Calculated properties

compound & symmetry & case & method & remark & result & measured \\
\hline
MgGeSn2O6 & R3 & Ga substituting for Sn (site 2 of 2), 1 in 8 & r²SCAN & - & total magnetization of the cell 0.999 μB; highest spin magnetic moment among all atomic sites 0.307 μB & - \\
NiSeS & P2$_{1}$3 & - & optB86b-vdW & - & density of states within about 0.4 eV of the Fermi energy 0.686 states/eV per atom & - \\
TlFeBr3 & Pnma & (001) surface, 15.1 Å film & optPBE-vdW & - & ionization energy 4.8 eV & - \\
ZrNiGe & P4/nmm & - & HSE & - & calculated bandgap 0.0 eV & - \\
CsBiN & C2/m & - & PET-OMat-S (machine-learned potential) & doubtful: it relaxed to a cell whose proportions differ from the given one's by over 8% & lowest optical-branch frequency at the BZ center (negative for an imaginary mode) -47.58 cm^-1 & - \\
In3Al4P2As5 & Cm & - & N12 & - & compression modulus 70 GPa & - \\
(010)-oriented SnSiO$_{4}$ surface & Cmmm & 12.9 Å slab & rigid-ion Morse (force field) & - & E$_{surf}$ 1.9 J m-2 & - \\
Sr4MoVO8 & Cmmm & neutral Sr vacancy (site 1 of 2), 28-atom cell & r²SCAN & - & density of states within about 0.4 eV of the Fermi energy 0.220 states/eV per atom; electron spin polarization in an energy window around E$_{F}$ 74.20 %; total magnetization of the cell 3.568 μB; highest spin magnetic moment among all atomic sites 1.132 μB & - \\
PdAu5Cu4 & Cmmm & - & EAM (force field) & - & shear sound speed (polycrystalline) 1.521 km s⁻¹; Debye temperature from elastic constants 208.6 K & - \\
(100)-oriented NaAlI$_{4}$ surface & I-4 & 14.3 Å slab & r²SCAN & - & calculated bandgap 4.4 eV & - \\
La$_{2}$PtCu$_{3}$Al$_{4}$ & P-4m2 & Tl$_{Al}$ (site 2 of 3), substitution level 1/16 & r²SCAN+SOC & - & energy of substitution 0.7 eV & - \\
Al$_{5}$As$_{3}$Se$_{3}$ & Pm & neutral V$_{Al}$ (next to 4 As), pure-element reservoirs, 33-atom supercell & rMS-RPBEl & doubtful: it includes the strain energy of another functional's geometry & formation energy 4.3 eV & - \\
YCuSe$_{2}$ & P2$_{1}$/c & neutral V$_{Cu}$, pure-element reservoirs, 32-atom supercell & HSE & doubtful: it includes the strain energy of another functional's geometry & formation energy 1.1 eV & - \\
(010)-oriented Sr$_{3}$PdP$_{4}$ surface & Immm & 13.6 Å slab & r²SCAN & - & work function φ 3.3 eV & - \\
TaPt2 & Cmcm & - & r²SCAN & - & unit-cell parameter a 8.434 angstrom; unit-cell edge length b 4.809 angstrom; unit-cell parameter c 4.767 angstrom; ρ 19.62 g/cm3; average nearest-neighbour interatomic distance 2.718 angstrom; min. internuclear distance 2.718 angstrom & a = 8.403, b = 4.785, c = 4.744 Å (diffraction, on the paper's own axes) \\
RbAgC2 & P4/mmm & (110) surface, 18.9 Å film & r²SCAN & - & EA 2.4 eV & - \\